Relaxed structures from a DFT study of Au on B's site in BN (F-43m)

They can include metastable forms and reference structures, such as a clean host or a free molecule. Learned potentials proposed many of the starting structures, and made any amorphous part.

A periodic cell (AuB63N64, atomic moments summing to 1.6 μB), relaxed in r2SCAN with forces of up to 0.20 eV/Å left:
128
Lattice="-7.2194 0 7.2194 0 7.2194 7.2194 -7.2194 7.2194 0" pbc="T T T"
B -3.609 3.609 0.001
B -3.616 1.805 1.81
B -5.413 3.601 1.811
B -1.806 3.616 1.812
B -3.604 5.414 1.81
N -2.709 2.706 2.711
N -4.511 4.511 2.71
N -6.319 6.319 2.703
N -8.119 8.119 2.704
B -7.222 3.612 3.609
B -3.61 3.609 3.614
B -9.027 5.41 3.619
B -5.415 5.414 3.612
B -1.801 5.419 3.619
B -10.826 7.217 3.608
B -7.219 7.219 3.609
B -3.612 7.22 3.609
B -9.024 9.024 3.613
B -5.412 9.027 3.619
B -7.217 10.826 3.608
N -4.513 2.704 4.515
N -6.315 4.513 4.511
N -2.706 4.513 4.515
N -8.122 6.317 4.511
N -4.513 6.315 4.511
N -9.926 8.122 4.511
N -6.317 8.121 4.511
N -8.122 9.924 4.511
B -9.036 3.627 5.411
B -5.415 3.612 5.415
B -10.813 5.402 5.412
B -7.219 5.415 5.415
B -3.612 5.417 5.415
B -9.024 7.22 5.415
B -5.415 7.218 5.415
B -10.827 9.021 5.417
B -7.219 9.022 5.415
B -3.626 9.036 5.412
B -9.023 10.825 5.415
B -5.402 10.811 5.41
N -6.322 2.714 6.319
N -8.122 4.516 6.316
N -4.512 4.513 6.314
N -9.923 6.316 6.316
N -6.317 6.316 6.316
N -2.711 6.323 6.32
N -11.729 8.114 6.32
N -8.121 8.12 6.317
N -4.516 8.123 6.316
N -9.926 9.925 6.315
N -6.315 9.922 6.315
N -8.116 11.723 6.319
B -7.223 3.615 7.223
B -3.61 3.609 7.217
B -9.025 5.414 7.224
B -5.414 5.415 7.22
B -10.825 7.215 7.223
B -7.219 7.218 7.222
B -3.614 7.223 7.223
B -9.023 9.022 7.22
B -5.414 9.024 7.224
B -12.591 9.069 7.235
B -7.215 10.821 7.224
B -9.066 12.588 7.234
N -8.126 2.72 8.123
N -9.925 4.513 8.128
N -6.318 4.516 8.122
N -11.722 6.313 8.121
N -8.121 6.317 8.123
N -4.515 6.317 8.123
N -9.923 8.12 8.123
N -6.318 8.12 8.123
N -2.716 8.124 8.121
N -8.122 9.922 8.123
N -4.513 9.924 8.127
N -11.702 9.957 8.125
N -9.955 11.701 8.124
N -6.313 11.718 8.122
N -13.346 8.316 8.317
N -8.31 13.341 8.316
B -5.411 3.624 9.03
B -7.221 5.416 9.029
B -3.621 5.41 9.028
B -9.023 7.217 9.029
B -5.416 7.221 9.029
B -10.817 9.027 9.028
B -7.218 9.021 9.029
B -9.028 10.815 9.03
B -12.59 7.233 9.062
B -14.425 9.07 9.063
B -7.233 12.588 9.062
B -9.066 14.424 9.062
N -8.124 4.516 9.932
N -9.924 6.315 9.931
N -6.316 6.316 9.927
N -8.122 8.121 9.927
N -4.515 8.123 9.931
N -9.929 9.926 9.923
N -6.316 9.922 9.931
N -11.73 11.731 9.923
N -11.703 8.124 9.952
N -13.534 9.955 9.951
N -8.124 11.702 9.951
N -9.954 13.532 9.951
B -7.219 7.219 10.835
B -9.031 9.032 10.816
B -5.42 9.019 10.837
B -10.829 10.829 10.827
B -12.628 12.625 10.817
N -8.113 6.325 11.742
N -9.967 8.131 11.693
N -6.325 8.114 11.743
N -11.732 9.924 11.724
N -8.131 9.968 11.692
N -13.529 11.689 11.693
N -9.926 11.733 11.724
N -11.69 13.525 11.692
B -9.08 7.261 12.596
B -7.262 9.083 12.596
B -14.397 12.575 12.596
B -12.578 14.395 12.595
N -8.375 8.38 13.343
N -13.284 13.277 13.345
N -9.975 9.975 13.534
N -11.683 11.681 13.535
Au -7.222 7.219 14.355
B -9.087 9.09 14.417
B -12.57 12.567 14.417

A periodic cell (AuB63N64, charge +2), relaxed in r2SCAN with forces of up to 0.17 eV/Å left:
128
Lattice="-7.2194 0 7.2194 0 7.2194 7.2194 -7.2194 7.2194 0" pbc="T T T"
B -1.9 1.903 0.003
B -3.609 3.609 0.013
B -5.319 5.315 0.003
B -1.846 0.016 1.835
B -3.623 1.811 1.821
B -0.016 1.853 1.838
B -5.407 3.593 1.822
B -1.812 3.625 1.822
B -7.203 5.366 1.838
B -3.596 5.408 1.821
B -5.373 7.203 1.835
N -2.709 2.709 2.716
N -4.511 4.51 2.715
N -6.319 6.318 2.699
N -8.119 8.12 2.699
B -3.602 0.008 3.605
B -5.411 1.807 3.624
B -1.81 1.809 3.616
B -7.212 3.617 3.605
B -3.61 3.609 3.617
B -0.008 3.602 3.605
B -9.023 5.413 3.616
B -5.41 5.409 3.616
B -1.808 5.412 3.624
B -7.219 7.219 3.614
B -3.617 7.21 3.606
B -5.415 9.024 3.616
N -4.513 2.706 4.521
N -6.318 4.515 4.51
N -2.706 4.512 4.52
N -8.122 6.317 4.507
N -4.514 6.317 4.51
N -9.924 8.12 4.51
N -6.317 8.121 4.506
N -8.121 9.922 4.51
B -7.256 1.895 5.373
B -9.039 3.636 5.412
B -5.413 3.621 5.411
B -10.803 5.397 5.414
B -7.219 5.42 5.417
B -3.619 5.412 5.411
B -12.549 7.182 5.377
B -9.02 7.219 5.417
B -5.419 7.219 5.417
B -1.888 7.255 5.378
B -10.819 9.025 5.411
B -7.22 9.018 5.417
B -3.636 9.04 5.413
B -9.026 10.816 5.411
B -5.399 10.801 5.412
B -7.183 12.543 5.374
N -6.326 2.719 6.32
N -8.125 4.518 6.316
N -4.514 4.514 6.315
N -9.922 6.314 6.317
N -6.318 6.318 6.317
N -2.715 6.326 6.321
N -11.724 8.112 6.321
N -8.12 8.119 6.317
N -4.517 8.124 6.317
N -9.926 9.923 6.315
N -6.314 9.92 6.316
N -8.112 11.718 6.32
B -5.368 1.854 7.204
B -7.227 3.631 7.228
B -3.61 3.61 7.198
B -9.022 5.417 7.228
B -5.419 5.421 7.221
B -1.85 5.364 7.203
B -10.811 7.211 7.227
B -7.219 7.218 7.225
B -3.628 7.227 7.227
B -9.019 9.017 7.221
B -5.417 9.021 7.228
B -7.211 10.807 7.228
N -8.132 2.727 8.126
N -9.925 4.515 8.132
N -6.318 4.518 8.125
N -11.716 6.307 8.125
N -8.121 6.318 8.128
N -4.516 6.319 8.125
N -9.923 8.119 8.125
N -6.318 8.12 8.128
N -2.723 8.131 8.125
N -11.71 9.948 8.128
N -8.12 9.92 8.125
N -4.514 9.923 8.132
N -9.947 11.709 8.128
N -6.306 11.71 8.126
N -13.388 8.28 8.27
N -8.271 13.376 8.271
B -5.415 3.625 9.024
B -7.223 5.42 9.032
B -3.625 5.413 9.023
B -9.019 7.216 9.032
B -5.42 7.222 9.031
B -10.814 9.023 9.024
B -7.216 9.018 9.032
B -9.023 10.812 9.024
N -8.123 4.518 9.938
N -9.922 6.316 9.939
N -6.317 6.317 9.936
N -11.716 8.128 9.936
N -8.121 8.12 9.936
N -4.517 8.121 9.938
N -13.531 9.943 9.937
N -9.928 9.927 9.919
N -6.316 9.92 9.939
N -11.73 11.729 9.92
N -8.127 11.714 9.936
N -9.942 13.528 9.935
B -5.407 5.404 10.812
B -7.219 7.219 10.839
B -9.031 9.033 10.811
B -10.829 10.828 10.821
N -9.966 8.14 11.699
N -11.734 9.923 11.719
N -8.138 9.97 11.696
N -13.52 11.687 11.696
N -9.924 11.734 11.719
N -11.691 13.516 11.698
N -8.107 6.329 11.765
N -6.33 8.109 11.765
N -8.395 8.407 13.394
N -13.262 13.25 13.393
N -9.983 9.983 13.533
N -11.675 11.673 13.534
Au -7.219 7.219 14.258

A periodic cell (AuB63N64, charge +2, atomic moments summing to 1.6 μB), relaxed in r2SCAN with forces of up to 0.53 eV/Å left:
128
Lattice="-7.2194 0 7.2194 0 7.2194 7.2194 -7.2194 7.2194 0" pbc="T T T"
B -3.609 3.609 0.004
Au -7.22 7.218 0.01
B -3.615 1.811 1.81
B -5.409 3.603 1.809
B -1.811 3.615 1.81
B -3.604 5.408 1.809
B -1.863 0.004 1.866
B -0.002 1.865 1.867
B -7.217 5.353 1.868
B -5.356 7.215 1.867
N -2.708 2.708 2.707
N -4.512 4.511 2.707
N -6.318 6.317 2.713
N -8.12 8.12 2.713
B -3.609 0.012 3.611
B -5.409 1.809 3.602
B -1.812 1.812 3.62
B -7.209 3.61 3.61
B -3.61 3.609 3.611
B -0.01 3.609 3.61
B -9.029 5.409 3.631
B -5.407 5.406 3.62
B -1.81 5.409 3.602
B -7.219 7.219 3.625
B -3.61 7.206 3.611
B -5.41 9.029 3.631
N -4.513 2.706 4.512
N -6.314 4.51 4.513
N -2.707 4.511 4.512
N -8.122 6.316 4.514
N -4.511 6.313 4.513
N -9.928 8.124 4.513
N -6.316 8.122 4.514
N -8.124 9.927 4.513
B -3.604 1.81 5.41
B -9.03 3.625 5.412
B -5.409 3.615 5.41
B -1.81 3.603 5.41
B -10.812 5.408 5.412
B -7.217 5.415 5.419
B -3.615 5.408 5.409
B -9.023 7.221 5.419
B -5.415 7.217 5.419
B -7.221 9.022 5.419
B -3.626 9.029 5.412
B -5.409 10.812 5.412
N -6.321 2.706 6.318
N -8.122 4.512 6.316
N -4.51 4.511 6.315
N -9.927 6.316 6.317
N -6.316 6.316 6.316
N -2.705 6.32 6.319
N -11.734 8.117 6.319
N -8.122 8.121 6.317
N -4.512 8.122 6.317
N -9.928 9.927 6.315
N -6.317 9.926 6.316
N -8.117 11.732 6.318
B -5.367 1.853 7.21
B -7.221 3.62 7.222
B -3.609 3.609 7.2
B -9.023 5.415 7.223
B -5.417 5.417 7.219
B -1.852 5.365 7.21
B -10.819 7.217 7.222
B -7.219 7.218 7.221
B -3.62 7.221 7.222
B -9.022 9.021 7.219
B -5.416 9.023 7.223
B -7.217 10.817 7.222
N -8.119 2.707 8.118
N -9.927 4.511 8.123
N -6.316 4.512 8.122
N -11.733 6.319 8.118
N -8.122 6.316 8.121
N -4.512 6.316 8.122
N -9.926 8.121 8.122
N -6.316 8.122 8.12
N -2.706 8.118 8.118
N -8.123 9.925 8.121
N -4.511 9.926 8.123
N -11.706 9.952 8.138
N -9.952 11.706 8.138
N -6.32 11.732 8.118
N -13.349 8.311 8.334
N -8.308 13.346 8.333
B -5.415 3.629 9.032
B -7.223 5.417 9.023
B -3.629 5.414 9.032
B -9.022 7.215 9.023
B -5.417 7.222 9.023
B -10.809 9.024 9.032
B -7.216 9.021 9.023
B -9.024 10.809 9.032
N -8.124 4.511 9.925
N -9.928 6.314 9.925
N -6.316 6.315 9.923
N -8.123 8.122 9.924
N -4.51 8.124 9.925
N -9.927 9.926 9.925
N -6.314 9.927 9.925
N -11.732 11.731 9.926
N -11.7 8.13 9.958
N -13.529 9.957 9.958
N -8.13 11.7 9.958
N -9.957 13.527 9.957
B -5.411 5.409 10.812
B -7.219 7.219 10.815
B -9.028 9.029 10.811
B -10.829 10.829 10.829
N -8.119 6.318 11.725
N -9.957 8.129 11.698
N -6.319 8.12 11.726
N -11.73 9.928 11.731
N -8.128 9.958 11.697
N -13.53 11.699 11.697
N -9.928 11.73 11.732
N -11.701 13.528 11.698
B -7.213 5.354 12.568
B -9.082 7.223 12.569
B -5.357 7.214 12.569
B -7.226 9.083 12.568
N -8.33 8.333 13.321
N -13.329 13.324 13.322
N -9.959 9.958 13.531
N -11.699 11.698 13.53
B -9.084 9.085 14.425
B -12.573 12.571 14.424

A periodic cell (AuB63N64, charge +4), relaxed in r2SCAN with forces of up to 0.13 eV/Å left:
128
Lattice="-7.2194 0 7.2194 0 7.2194 7.2194 -7.2194 7.2194 0" pbc="T T T"
B -3.615 3.606 0.007
Au -7.223 7.216 0.066
B -1.819 3.62 1.808
B -3.604 5.402 1.807
N -2.711 2.705 2.701
N -4.517 4.509 2.7
N -6.328 6.319 2.696
N -8.118 8.113 2.696
B -3.619 0.021 3.611
B -1.82 1.811 3.61
B -7.198 3.601 3.609
B -3.614 3.608 3.602
B -0.028 3.611 3.611
B -9.03 5.404 3.631
B -5.408 5.402 3.612
B -1.819 5.402 3.593
B -7.222 7.216 3.618
B -3.609 7.194 3.61
B -5.415 9.028 3.632
N -4.514 2.706 4.505
N -6.32 4.51 4.506
N -2.713 4.509 4.506
N -8.126 6.314 4.506
N -4.518 6.312 4.505
N -9.928 8.119 4.506
N -6.321 8.119 4.507
N -8.127 9.921 4.506
B -5.368 0.018 5.35
B -3.603 1.81 5.396
B -7.198 1.859 5.354
B -9.03 3.623 5.413
B -5.407 3.622 5.397
B -1.82 3.592 5.396
B -10.816 5.406 5.414
B -7.22 5.417 5.413
B -3.624 5.403 5.396
B -0.03 5.355 5.353
B -9.024 7.217 5.413
B -5.421 7.215 5.412
B -1.861 7.194 5.35
B -7.226 9.016 5.413
B -3.63 9.025 5.413
B -5.416 10.808 5.413
N -6.317 2.716 6.311
N -8.125 4.51 6.313
N -4.514 4.511 6.309
N -9.931 6.315 6.314
N -6.32 6.314 6.311
N -2.716 6.314 6.314
N -11.732 8.118 6.313
N -8.127 8.119 6.312
N -4.516 8.118 6.313
N -9.932 9.922 6.308
N -6.322 9.921 6.313
N -8.129 11.716 6.311
B -9.084 1.868 7.22
B -5.353 1.874 7.186
B -7.22 3.63 7.215
B -3.613 3.606 7.178
B -1.874 5.34 7.186
B -9.024 5.416 7.217
B -5.422 5.417 7.211
B -10.817 7.217 7.214
B -7.223 7.216 7.213
B -3.631 7.215 7.213
B -9.025 9.015 7.212
B -5.423 9.016 7.217
B -7.225 10.804 7.215
B -5.362 12.565 7.22
N -8.122 2.713 8.115
N -9.931 4.511 8.118
N -6.318 4.513 8.12
N -11.738 6.319 8.112
N -8.126 6.315 8.118
N -4.517 6.312 8.119
N -9.93 8.119 8.119
N -6.321 8.118 8.118
N -2.709 8.111 8.11
N -8.128 9.92 8.119
N -4.516 9.92 8.119
N -11.701 9.959 8.142
N -9.964 11.692 8.14
N -6.325 11.72 8.115
N -13.32 8.355 8.31
N -8.347 13.297 8.311
B -5.416 3.636 9.028
B -7.227 5.418 9.015
B -3.64 5.408 9.026
B -9.024 7.213 9.016
B -5.423 7.22 9.015
B -10.806 9.023 9.026
B -7.221 9.014 9.015
B -3.621 9.03 9.026
B -9.03 10.796 9.028
B -5.407 10.812 9.027
B -7.228 1.882 9.081
B -12.566 7.21 9.081
B -1.881 7.223 9.081
B -7.218 12.551 9.082
N -8.126 4.51 9.924
N -9.932 6.313 9.922
N -6.32 6.313 9.923
N -8.125 8.118 9.924
N -4.515 8.12 9.92
N -9.929 9.922 9.931
N -6.319 9.92 9.923
N -11.736 11.731 9.93
N -11.703 8.138 9.956
N -13.525 9.963 9.961
N -8.14 11.687 9.96
N -9.964 13.514 9.957
B -5.42 5.411 10.809
B -7.223 7.215 10.805
B -9.027 9.02 10.808
B -5.407 9.029 10.814
B -10.833 10.826 10.829
N -8.125 6.315 11.723
N -9.952 8.134 11.707
N -6.322 8.117 11.723
N -11.733 9.926 11.734
N -8.139 9.942 11.711
N -13.527 11.71 11.712
N -9.932 11.725 11.733
N -11.713 13.517 11.707
N -8.295 8.302 13.344
N -13.372 13.35 13.344
N -9.955 9.949 13.526
N -11.712 11.703 13.527

A periodic cell (AuB63N64, charge -2), relaxed in r2SCAN with forces of up to 0.50 eV/Å left:
128
Lattice="-7.2194 0 7.2194 0 7.2194 7.2194 -7.2194 7.2194 0" pbc="T T T"
B -3.606 1.802 1.803
N -2.704 2.709 2.709
N -4.51 4.515 2.707
N -6.316 6.323 2.719
N -8.116 8.122 2.718
B -5.417 1.802 3.614
B -7.225 3.613 3.615
B -3.606 3.614 3.615
B -9.028 5.41 3.62
B -5.417 5.423 3.611
B -10.826 7.212 3.615
B -7.217 7.222 3.608
B -9.015 9.021 3.612
N -4.509 2.709 4.515
N -6.311 4.516 4.515
N -2.701 4.517 4.517
N -8.12 6.319 4.518
N -4.511 6.319 4.515
N -9.923 8.126 4.515
N -6.313 8.126 4.516
N -8.119 9.927 4.515
B -9.029 3.619 5.412
B -5.417 3.611 5.424
B -10.819 5.409 5.412
B -7.217 5.415 5.416
B -3.607 5.423 5.424
B -9.024 7.221 5.416
B -5.409 7.225 5.417
B -10.828 9.02 5.425
B -7.214 9.029 5.417
B -9.015 10.831 5.424
N -6.316 2.721 6.322
N -8.119 4.518 6.318
N -4.51 4.516 6.319
N -9.92 6.319 6.319
N -6.314 6.321 6.319
N -2.715 6.32 6.321
N -11.719 8.122 6.322
N -8.118 8.124 6.319
N -4.51 8.127 6.317
N -9.922 9.928 6.318
N -6.312 9.928 6.317
N -8.117 11.723 6.32
B -10.825 3.613 7.212
B -7.216 3.607 7.224
B -9.024 5.414 7.222
B -5.41 5.416 7.225
B -10.831 7.223 7.224
B -7.216 7.222 7.224
B -3.602 7.221 7.223
B -9.023 9.029 7.225
B -5.41 9.029 7.22
B -10.825 10.831 7.231
B -7.218 10.836 7.223
B -12.603 9.055 7.264
B -9.047 12.61 7.264
N -8.116 2.719 8.122
N -9.923 4.516 8.127
N -6.312 4.517 8.126
N -11.719 6.322 8.121
N -8.118 6.32 8.123
N -4.51 6.317 8.126
N -9.92 8.126 8.127
N -6.313 8.124 8.124
N -2.714 8.121 8.121
N -8.122 9.927 8.127
N -4.51 9.928 8.123
N -11.689 9.969 8.125
N -9.962 11.696 8.123
N -6.317 11.723 8.121
N -13.302 8.357 8.361
N -8.349 13.306 8.362
B -9.016 3.61 9.022
B -10.828 5.424 9.022
B -7.215 5.415 9.03
B -9.023 7.223 9.03
B -5.41 7.219 9.03
B -10.82 9.034 9.037
B -7.219 9.028 9.03
B -12.623 10.837 9.037
B -9.029 10.828 9.037
B -5.417 10.831 9.022
B -10.83 12.628 9.037
B -12.604 7.262 9.056
B -14.396 9.053 9.055
B -7.255 12.61 9.056
B -9.047 14.401 9.056
N -8.119 4.514 9.927
N -9.922 6.319 9.927
N -6.311 6.316 9.927
N -8.122 8.127 9.927
N -4.51 8.124 9.927
N -9.924 9.93 9.93
N -6.314 9.927 9.927
N -11.727 11.733 9.93
N -11.688 8.126 9.97
N -13.532 9.97 9.97
N -8.119 11.694 9.97
N -9.964 13.539 9.97
B -9.015 5.422 10.832
B -10.827 7.231 10.833
B -7.218 7.22 10.837
B -12.623 9.036 10.84
B -9.03 9.035 10.829
B -14.425 10.831 10.834
B -10.825 10.832 10.834
B -12.623 12.627 10.828
N -8.118 6.321 11.723
N -9.963 8.123 11.694
N -6.317 8.121 11.721
N -11.726 9.931 11.733
N -8.12 9.969 11.694
N -13.533 11.695 11.694
N -9.924 11.733 11.733
N -11.689 13.537 11.695
B -9.049 7.262 12.612
B -10.831 9.035 12.63
B -7.256 9.055 12.611
B -12.622 10.827 12.63
B -14.395 12.609 12.612
B -12.603 14.402 12.611
N -8.358 8.366 13.304
N -13.293 13.299 13.304
N -9.965 9.97 13.538
N -11.687 11.693 13.538
Au -7.216 7.221 14.427
B -9.047 9.053 14.403
B -12.604 12.609 14.403

A periodic cell (AuB63N64, charge -1, atomic moments summing to 0.8 μB), relaxed in r2SCAN with forces of up to 0.41 eV/Å left:
128
Lattice="-7.2194 0 7.2194 0 7.2194 7.2194 -7.2194 7.2194 0" pbc="T T T"
N -2.707 2.707 2.708
N -4.512 4.512 2.707
N -6.318 6.317 2.721
N -8.12 8.121 2.721
B -3.61 3.609 3.613
B -5.415 5.415 3.616
B -7.219 7.219 3.617
B -9.024 9.023 3.616
B -5.409 9.03 3.621
N -4.513 2.705 4.515
N -6.315 4.512 4.515
N -2.705 4.513 4.515
N -8.124 6.315 4.516
N -4.512 6.315 4.516
N -9.927 8.122 4.516
N -6.315 8.123 4.516
N -8.123 9.925 4.515
B -5.417 3.609 5.42
B -7.22 5.412 5.418
B -3.606 5.418 5.42
B -9.027 7.218 5.418
B -5.412 7.22 5.418
B -10.833 9.019 5.421
B -7.219 9.025 5.418
B -9.021 10.828 5.42
N -6.322 2.711 6.319
N -8.124 4.513 6.315
N -4.511 4.513 6.318
N -9.926 6.314 6.315
N -6.316 6.317 6.318
N -2.706 6.322 6.322
N -11.733 8.115 6.322
N -8.122 8.121 6.319
N -4.513 8.124 6.315
N -9.928 9.925 6.318
N -6.315 9.925 6.314
N -8.117 11.726 6.319
B -7.222 3.608 7.222
B -9.026 5.412 7.22
B -5.413 5.414 7.223
B -10.833 7.216 7.222
B -7.219 7.218 7.222
B -3.606 7.221 7.221
B -9.025 9.024 7.222
B -5.413 9.025 7.22
B -10.829 10.829 7.224
B -7.217 10.829 7.222
B -12.608 9.056 7.251
B -9.049 12.601 7.25
N -8.121 2.716 8.119
N -9.927 4.513 8.122
N -6.316 4.513 8.122
N -11.728 6.318 8.117
N -8.122 6.316 8.12
N -4.513 6.316 8.122
N -9.926 8.122 8.122
N -6.317 8.121 8.12
N -2.711 8.119 8.117
N -8.123 9.924 8.122
N -4.512 9.924 8.122
N -11.703 9.956 8.129
N -9.955 11.702 8.129
N -6.317 11.722 8.119
N -13.343 8.327 8.361
N -8.315 13.329 8.361
B -9.023 3.611 9.022
B -10.83 5.416 9.021
B -7.219 5.414 9.025
B -9.025 7.219 9.026
B -5.414 7.219 9.025
B -10.82 9.027 9.033
B -7.219 9.024 9.026
B -3.609 9.022 9.022
B -12.631 10.839 9.035
B -9.027 10.818 9.034
B -5.416 10.826 9.022
B -10.838 12.63 9.033
B -12.6 7.241 9.07
B -14.418 9.064 9.07
B -7.24 12.592 9.071
B -9.058 14.417 9.07
N -8.124 4.514 9.924
N -9.926 6.315 9.923
N -6.315 6.314 9.922
N -8.124 8.123 9.922
N -4.512 8.123 9.923
N -9.929 9.928 9.924
N -6.315 9.924 9.924
N -11.729 11.729 9.925
N -11.697 8.123 9.961
N -13.536 9.963 9.962
N -8.122 11.694 9.962
N -9.961 13.533 9.96
B -9.021 5.418 10.829
B -10.83 7.222 10.829
B -7.219 7.219 10.828
B -9.031 9.033 10.819
B -5.418 9.019 10.829
B -14.435 10.827 10.828
B -10.829 10.828 10.83
B -7.224 10.83 10.828
B -12.627 12.624 10.819
B -9.03 12.627 10.84
B -10.828 14.435 10.828
N -8.118 6.319 11.719
N -9.967 8.125 11.687
N -6.32 8.119 11.72
N -11.731 9.926 11.727
N -8.123 9.97 11.685
N -13.536 11.687 11.685
N -9.927 11.731 11.727
N -11.69 13.532 11.687
B -9.06 7.262 12.59
B -10.837 9.033 12.627
B -7.262 9.066 12.589
B -12.625 10.82 12.626
B -9.033 10.837 12.626
B -14.397 12.592 12.589
B -10.821 12.624 12.627
B -12.598 14.394 12.589
N -8.352 8.365 13.299
N -13.306 13.292 13.298
N -9.968 9.968 13.533
N -11.69 11.688 13.533
Au -7.218 7.22 14.406
B -9.057 9.062 14.397
B -10.829 10.828 14.431
B -12.601 12.595 14.397

A periodic cell (AuB63N64, charge +1, atomic moments summing to 2.5 μB), relaxed in r2SCAN with forces of up to 0.27 eV/Å left:
128
Lattice="-7.2194 0 7.2194 0 7.2194 7.2194 -7.2194 7.2194 0" pbc="T T T"
B -3.608 3.61 0.003
Au -7.216 7.218 0.018
B -3.615 1.809 1.81
B -5.409 3.604 1.81
B -1.808 3.616 1.81
B -3.602 5.41 1.81
N -2.705 2.706 2.707
N -4.512 4.513 2.707
N -6.32 6.321 2.707
N -8.117 8.118 2.707
B -3.61 0.005 3.612
B -5.411 1.808 3.607
B -7.214 3.608 3.612
B -3.609 3.61 3.61
B -0.003 3.611 3.612
B -9.029 5.409 3.626
B -5.411 5.412 3.616
B -1.806 5.412 3.607
B -7.219 7.219 3.62
B -3.607 7.215 3.612
B -9.025 9.026 3.616
B -5.408 9.03 3.626
N -4.511 2.707 4.511
N -6.315 4.513 4.512
N -2.706 4.512 4.511
N -8.122 6.315 4.512
N -4.512 6.316 4.511
N -9.925 8.123 4.511
N -6.314 8.123 4.512
N -8.121 9.926 4.511
B -3.602 1.808 5.411
B -9.03 3.625 5.412
B -5.41 3.616 5.411
B -1.806 3.603 5.411
B -10.813 5.408 5.412
B -7.217 5.417 5.418
B -3.615 5.412 5.411
B -9.021 7.221 5.418
B -5.415 7.218 5.418
B -7.22 9.022 5.418
B -3.624 9.031 5.412
B -5.407 10.814 5.412
N -6.317 2.711 6.318
N -8.121 4.513 6.315
N -4.511 4.512 6.314
N -9.924 6.316 6.315
N -6.315 6.317 6.317
N -2.71 6.318 6.318
N -11.727 8.121 6.317
N -8.121 8.122 6.318
N -4.513 8.123 6.316
N -9.925 9.927 6.314
N -6.316 9.925 6.315
N -8.119 11.728 6.318
B -7.218 3.618 7.22
B -3.608 3.61 7.214
B -9.021 5.416 7.222
B -5.414 5.416 7.22
B -10.82 7.22 7.22
B -7.218 7.219 7.221
B -3.617 7.219 7.22
B -9.023 9.023 7.22
B -5.415 9.023 7.222
B -12.578 9.079 7.228
B -7.218 10.821 7.221
B -9.078 12.579 7.229
N -8.119 2.711 8.118
N -9.925 4.512 8.122
N -6.315 4.513 8.122
N -11.726 6.319 8.119
N -8.121 6.317 8.121
N -4.512 6.316 8.122
N -9.925 8.122 8.122
N -6.316 8.122 8.121
N -2.71 8.12 8.119
N -8.122 9.925 8.122
N -4.512 9.926 8.122
N -11.698 9.959 8.128
N -9.958 11.699 8.128
N -6.318 11.728 8.118
N -13.321 8.335 8.333
N -8.335 13.322 8.333
B -5.408 3.627 9.032
B -7.22 5.416 9.024
B -3.626 5.409 9.032
B -9.022 7.218 9.024
B -5.415 7.221 9.024
B -10.811 9.03 9.032
B -7.217 9.023 9.024
B -9.029 10.812 9.032
B -12.575 7.231 9.08
B -14.425 9.082 9.08
B -7.231 12.575 9.081
B -9.081 14.427 9.08
N -8.122 4.513 9.926
N -9.924 6.315 9.926
N -6.315 6.316 9.925
N -8.121 8.122 9.925
N -4.512 8.124 9.926
N -9.925 9.926 9.928
N -6.314 9.926 9.926
N -11.731 11.732 9.928
N -11.696 8.127 9.96
N -13.531 9.961 9.959
N -8.126 11.697 9.96
N -9.96 13.531 9.959
B -5.409 5.41 10.816
B -7.218 7.219 10.823
B -9.027 9.029 10.816
B -10.828 10.829 10.831
N -8.118 6.32 11.73
N -9.957 8.129 11.701
N -6.318 8.12 11.73
N -11.73 9.927 11.731
N -8.127 9.958 11.701
N -13.53 11.7 11.701
N -9.926 11.731 11.731
N -11.699 13.53 11.701
B -9.078 7.23 12.58
B -7.231 9.079 12.58
B -14.425 12.579 12.58
B -12.579 14.428 12.581
N -8.328 8.328 13.326
N -13.329 13.331 13.328
N -9.957 9.958 13.533
N -11.699 11.7 13.533
B -9.079 9.08 14.425
B -12.576 12.578 14.425
